compound, space group, system, measured, functional, remark, result
SrCd₂Ge₂ (strontium cadmium germanide), "I4/mmm, tetragonal", -, -, WC, -, density of states within about 0.2 eV of the Fermi energy 0.407 states/eV per atom
ScInN₂ (scandium indium nitride), "R3m, rhombohedral", -, -, PET-OMat-S (machine-learned potential), without LO-TO splitting, maximum zone-center phonon frequency (no LO-TO splitting) 565 cm-1
GaAlSb₂ (gallium aluminum antimonide), "I4̄2d, tetragonal", -, -, DFT (PBEsol), -, calculated bandgap energy 0.73 eV
rock-salt TiC, Fm-3m, -, volume = 10.13 Å³/atom (diffraction), DFT (PBE), -, V/N 10.2 Å3/atom
TiVMoC₂ (titanium vanadium molybdenum carbide), "R3m, rhombohedral", -, -, PET-OMat-S (machine-learned potential), without LO-TO splitting, maximum zone-center phonon frequency (no LO-TO splitting) 671 cm-1
TiNbC2, P4/mmm, -, -, DFT-LDA, doubtful: it includes the strain energy of another functional's geometry, ΔHf -0.81 eV per atom
HfPd2Al, Fm-3m, on the lattice of HfCu2Al, -, PET-OMAD-S (machine-learned potential), -, bulk modulus B0 252 GPa
hcp elemental magnesium, -, at p = 1 GPa, "Mg (hcp, P63/mmc) at ambient pressure: highest zone-centre phonon = 7.23 THz (290 K, Γ3+ mode, from force-constant fit to measured phonon data)", DFT-LDA, without LO-TO splitting, maximum zone-center phonon frequency (no LO-TO splitting) 271 cm-1
NaAlSi (sodium aluminum silicide), "P4/nmm, tetragonal", biaxially strained by +1% in the (001) plane, unstrained NaAlSi (P4/nmm): volume = 21.03 Å³/atom (diffraction), PBE+D3(BJ), -, V/N 20.3 Å3/atom
MgAl2O4 spinel, Fd-3m, "-4.5% biaxial strain in the (001) plane, other dimensions held", -, DFT (PBEsol), -, E_strained − E_unstrained 57.13 meV per atom; mean in-plane stress (negative in compression) -22.91 GPa
α-tungsten monocarbide, -, "+2.25% equibiaxial strain in (101̄0), other strain components zero", "unstrained WC (P-6m2): band gap = 0 eV (a metal, no gap)", r2SCAN meta-GGA, -, calculated bandgap energy 0.00 eV
intermetallic RuCu₂Al, "Fm3̄m, cubic", -, -, r2SCAN meta-GGA, -, density of states within about 0.2 eV of the Fermi energy 0.601 states/eV per atom; mean carrier speed at the Fermi energy 3.767 10⁵ m/s; elastic modulus C11 183.6 GPa; elastic modulus C12 192.2 GPa; elastic modulus C44 111.3 GPa